At the SOGGA level, the (100) surface of VPd5Au2 [I4/mmm] (9.8 Å film) shows a calculated E_g of 0.00 eV.
According to HISS, the (110) surface of FeCoPt4Ni4 [P4mm] (5.6 Å film) has a calculated E_g of 0.00 eV.
At the rev-vdW-DF2 level, a (110)-oriented surface of C₃Hf₄N [P4/mmm, #123] (6.9-Å-thick slab) shows a calculated E_g of 0.00 eV.
At the hybrid DFT (HSE06) level, a (001)-oriented surface of CuPtZn₃ [C2/c, #15] (4.3-Å-thick slab) shows a calculated E_g of 0.00 eV.
At the HISS level, NbS₃SeW [Pm, #6] shows a calculated E_g of 0.00 eV.
At the OFR2 level, the (001) surface of La3Pt2Si4 [C2/m] (8.3 Å film) shows a calculated E_g of 0.00 eV.
At the DFT (r2SCAN) level, the (100) surface of Pb2SeTe [Pmmn] (4.4 Å film) shows a calculated E_g of 1.34 eV. Experimentally, bulk PbSe0.5Te0.5 (alloy, Fm-3m) has a band gap of 0.3 eV (300 K, optical gap).
According to DFT (r2SCAN), Cd₈O₄SSeTe₂ [Pm, #6] has a calculated E_g of 0.00 eV.
At the HISS level, ordered Hf₀.₂Ti₀.₈C [C2/m, #12] shows a calculated E_g of 0.00 eV.
At the SOGGA level, Ag₂Al₃Cu₂ [P1, #1] shows a calculated E_g of 0.00 eV.
At the hybrid DFT (HSE06) level, Ag₃Al₈Cu₂Ni [Pm, #6] shows a calculated E_g of 0.00 eV.
At the hybrid DFT (HSE06) level, Al₄As₄GaInSb₂ [Cm, #8] shows a calculated E_g of 1.17 eV.